Calculated properties

r2SCAN gives a 2D form of CdCl2 an in-plane ⟨Y2D⟩ of 28.26 N/m.
PET-OMAD-S (machine-learned potential) predicts that Sn3Ge in P-4m2 (remark: without LO-TO splitting) has a maximum zone-center phonon frequency (no LO-TO splitting) of 210 1/cm.
Measurements on LaS (Fm-3m) find a density of 5.61 g/cm³ (cubic, 298 K) and a = 5.854 Å. PBE predicts that rocksalt LaS has a theoretical density of 5.591 g/cc, a nearest-neighbor distance averaged over all atoms of 2.939 Å, a unit-cell edge length a of 5.878 Å and a mean La-site bond distance (CN = 6) of 2.939 Å.
r2SCAN gives Nb2CN in P3m1 (remark: doubtful: it includes the strain energy of another functional's geometry) a total energy with respect to the P-3m1 configuration with 8% unlike-atom pairs of -14.64 meV atom⁻¹.
LDA gives Al3P2As in Pmm2 (under +2.4% shear between [001] and [100]) an average electron effective mass of 0.30 m0.
r2SCAN predicts that Si2N2O in Cmc21 (under biaxial strain of +1% in the (100) plane) has a harmonic mean of the directional hole effective masses of 2.356 m0.
PBEsol predicts that NaLiBi2O6 in R3 (lattice fixed to that of NaLiNb2O6) (remark: doubtful) has a harmonic mean of the directional hole effective masses of 3.011 m0.
PBEsol gives CdZnTe2 in P-4m2 (under uniaxial strain of +1.6% in the [001] direction, other dimensions fixed) a harmonic mean of the directional hole effective masses of 0.153 m0, a strain energy of 1.479 meV atom⁻¹ and a uniaxial stress (tension positive) of 0.984 GPa.
PBE gives a 2D form of TaMoSe4 (+3% in-plane uniaxial strain perpendicular to the shortest lattice vector, other dimensions fixed) a lowest ω_opt(Γ) (< 0 if imaginary) of 88.02 1/cm.
PBE gives Sn2GeSeTe2 in P3m1 (under +1.5% shear between [1-100] and [0001]) (remark: doubtful: the gap is so narrow that the bands may be inverted) a harmonic mean of the directional hole effective masses of 0.089 m0.
MACE-MPA-0 (machine-learned potential) gives LiSr4Mg in I422 a formation enthalpy of -0.01 eV per atom.
LDA predicts that MoTiSe3Te in P21/m (uniaxial strain ε = +0.5% along [100]) has a density of electronic states g(E) within roughly 0.4 eV on either side of the Fermi level of 0.365 states/eV per atom, a strain energy of 0.253 meV atom⁻¹ and a uniaxial stress (tension positive) of 0.667 GPa.
SevenNet-0 (machine-learned potential) gives FeCo2Ga in Cmmm (+2% biaxial strain in the (001) plane) a strain energy of 2.281 meV atom⁻¹ and a mean in-plane stress σ∥ (positive = tensile) of 1.562 GPa.
PBE+D3 gives a sheet of BiSbTe3 an average electron effective mass of 0.09 m0.
PBE+U predicts that Na2VFeO4 in C2 has a unit-cell edge length a of 10.98 Å, a cell length b of 9.248 Å, a c-axis length of 5.296 Å and a β angle of the conventional unit cell of 99.30 deg.
PBE predicts that MgAg2Al in Fm-3m has a theoretical density of 6.394 g/cc, a nearest-neighbor distance averaged over all atoms of 2.824 Å, a unit-cell edge length a of 6.522 Å and a mean Al-site bond distance (CN = 8) of 2.824 Å.
rev-vdW-DF2 gives Ge8S3Se3Te2 in Pm a unit-cell edge length a of 4.459 Å, a cell length b of 3.897 Å, a c-axis length of 21.91 Å, a theoretical density of 5.100 g/cc, a nearest-neighbor distance averaged over all atoms of 2.539 Å and a β angle of the conventional unit cell of 90.03 deg.
r2SCAN gives LiScCo4Se8 in F-43m a bulk modulus B0 of 78 GPa.
PBEsol predicts that TlAlTe2 in I4/mcm has a cell volume per atom of 29.8 A^3/atom.
PBEsol gives MgTiSe3 in Cm a cell volume per atom of 22.0 A^3/atom.
revPBE gives a 2D form of WMo2S6 an electron affinity χ of 3.92 eV.
r2SCAN gives a sheet of SnBi2Te4 an electron affinity χ of 4.22 eV.
When unstrained GeSe (orthorhombic, Pnma) is measured, the density is 5.52 g/cm³. PBEsol gives rocksalt GeSe in Fm-3m (under biaxial strain of -1.5% in the (001) plane) a theoretical density of 6.039 g/cc, a nearest-neighbor distance averaged over all atoms of 2.737 Å, a shortest Se–X distance (X in the first shell) of 2.737 Å, a maximum distance from Se to its first-shell neighbors of 2.782 Å and a (001) out-of-plane strain of 0.099 %.
r2SCAN gives NiTa2O6 in P-1 (remark: doubtful) an average electron effective mass of 2.78 m0.
LDA gives VSnSe4 in P2/m (+3.6% uniaxial strain along [001]) a net magnetic moment μ of 0.03 μB/atom.
vdW-DF-cx predicts that SrY2Ta2O9 in I4/mmm (at 4 GPa) has a calculated band gap of 2.05 eV.
When GeO2 (rutile, P42/mnm) is measured, the band gap is 4.68 eV (10 K, optical absorption). TASK gives α-PbO2-type GeO2 in Pbcn a calculated minimum vertical band gap of 2.809 eV.
r²SCAN+D3(BJ)-ATM predicts that 2H-WSe2 in P63/mmc (-2.4% biaxial strain in the (0001) plane) has a strain energy of 18.73 meV atom⁻¹ and a mean in-plane stress σ∥ (positive = tensile) of -6.253 GPa.
r2SCAN predicts that Pb4SSe2Te in Pm (remark: doubtful: it includes the strain energy of another functional's geometry) has a formation enthalpy of -0.60 eV per atom.
Experimentally, NaNbO3 (Pbcm) has a formation enthalpy of -1315.9 kJ/mol (298 K). PBE gives N-phase NaNbO3 a formation enthalpy of -2.52 eV per atom.
PBE gives Ti3CN2 in Immm (under biaxial strain of -1.6% in the (001) plane) a unit-cell edge length a of 2.974 Å, a cell length b of 4.201 Å, a c-axis length of 9.173 Å, a theoretical density of 5.320 g/cc, a nearest-neighbor distance averaged over all atoms of 2.101 Å and a shortest Ti–X distance (X in the first shell) of 2.101 Å.
PBEsol gives YSc3InN5 in Cm an average electron effective mass of 0.37 m0.